First-principles data

TaS₂, 2D sheet; PBE+rVV10L (remark: doubtful: it includes the strain energy of another functional's geometry); heat of formation -1.06 eV atom⁻¹
HfTiN2 in C2/m; DFT (PBE); heat of formation -1.73 eV atom⁻¹
NiBr2, sheet; PBE+D3(BJ); heat of formation -0.53 eV atom⁻¹
tetragonal ordered VTa₀.₅Nb₀.₅O₄ in P4̄m2, no. 115, (1+1) SL; DFT (PBEsol); heat of formation -2.60 eV atom⁻¹
monoclinic ordered Na₀.₅Li₀.₅AsSe₂ in Cm, no. 8, (1+1) SL; AM05 (remark: doubtful: it includes the strain energy of another functional's geometry); heat of formation -0.51 eV atom⁻¹
trigonal In₂Ga₂P₂BiSb in P3m1, no. 156, (1+1) SL; DFT-LDA; heat of formation -0.01 eV atom⁻¹
orthorhombic NbVW₂Ge₄Si₄ in Pmma, no. 51, (2+2) SL; PET-OMat-S (machine-learned potential); heat of formation -0.20 eV atom⁻¹
monoclinic CoNi₃Si₈ in C2/m, no. 12; DFT-LDA; heat of formation -0.53 eV atom⁻¹
rhombohedral ordered MoSTe₀.₅Se₀.₅ in R3m, no. 160, (1+1) SL; PET-OMat-S+D3(BJ) (machine-learned potential); heat of formation -0.71 eV atom⁻¹
trigonal TaWCN in P3m1, no. 156, (3+3) SL; DFT-LDA; heat of formation -0.19 eV atom⁻¹
rhombohedral ordered AlAs₀.₅Sb₀.₅ in R3m, no. 160; DFT (PBE); heat of formation -0.29 eV atom⁻¹
antifluorite Na₂O; PBE+D3; heat of formation -1.29 eV atom⁻¹ [measured: formation enthalpy = -99.4 kcal/mol (anti-fluorite, 298 K)]
tetragonal Zr₂NiPtGe₂ in P4̄m2, no. 115, (3+3) SL; DFT (PBE) (remark: doubtful: it includes the strain energy of another functional's geometry); heat of formation -0.84 eV atom⁻¹
Y2Ir2MgAl in Pmma, 2 + 2 superlattice; rev-vdW-DF2 (remark: doubtful: it includes the strain energy of another functional's geometry); heat of formation -0.68 eV atom⁻¹
cubic CsCdBr₃; PET-OMAD-S (machine-learned potential); heat of formation -1.36 eV atom⁻¹ [measured: CsCdBr3 (P63/mmc): formation enthalpy = -743 kJ/mol, or -1.54 eV/atom (powder, 298.1 K, solution calorimetry)]
Y2TaNbO8 in P-1, 2 + 2 superlattice; MACE-MPA-0 (machine-learned potential); heat of formation -3.35 eV atom⁻¹
tetragonal ordered PbSnSeTe₀.₅S₀.₅ in P4/mmm, no. 123, (1+1) SL; SevenNet-l3i5 (machine-learned potential); heat of formation -0.43 eV atom⁻¹
hexagonal TiVMo₂N₄ in P6̄m2, no. 187, (1+1) SL; PET-OMat-S (machine-learned potential); heat of formation -0.97 eV atom⁻¹
monoclinic Ag₂Cu₂NiPdSn₂ in Pm, no. 6, (3+3) SL; DFT (PBEsol); heat of formation -0.08 eV atom⁻¹
SnSi2GeO8 in P-4m2, 2 + 2 superlattice; DFT (PBEsol); heat of formation -2.12 eV atom⁻¹
La2Te2BrCl in Pmc21, 1 + 1 superlattice; DFT (PBE); heat of formation -1.90 eV atom⁻¹
NbMoS4 in P-6m2; DFT-LDA (remark: doubtful: it includes the strain energy of another functional's geometry); heat of formation -1.12 eV atom⁻¹
SnGe3Te2Se2 in R3m, 2 + 2 superlattice; PET-OMat-S (machine-learned potential); heat of formation -0.20 eV atom⁻¹
Li2SrTaNbO7 in I4mm, 1 + 1 superlattice; AM05; heat of formation -2.80 eV atom⁻¹
rhombohedral ordered Hg₀.₅Zn₀.₅Se₀.₅S₀.₅ in R3m, no. 160, (1+1) SL; PBEsol+D3; heat of formation -0.41 eV atom⁻¹
Mg2STe in R3m; DFT (PBEsol); heat of formation -1.06 eV atom⁻¹
Mn2S2TeSe in P2/m, 2 + 2 superlattice; rev-vdW-DF2; heat of formation -0.51 eV atom⁻¹
orthorhombic ordered Mg₀.₅Cd₀.₅GeAs₂ in P222₁, no. 17, (2+2) SL; MACE-MPA-0 (machine-learned potential); heat of formation -0.18 eV atom⁻¹
TiWO4 in P-421m, 2 + 2 superlattice; DFT (PBE); heat of formation -2.42 eV atom⁻¹
tetragonal ordered Sc₀.₅In₀.₅N in I4₁/amd, no. 141; DFT (PBEsol); heat of formation -0.92 eV atom⁻¹
L12 Fe₃Pt in Pm3̄m, no. 221; DFT-LDA (remark: doubtful: it includes the strain energy of another functional's geometry); heat of formation 0.01 eV atom⁻¹
HfZr3N4 in Cmmm; DFT (PBEsol); heat of formation -1.98 eV atom⁻¹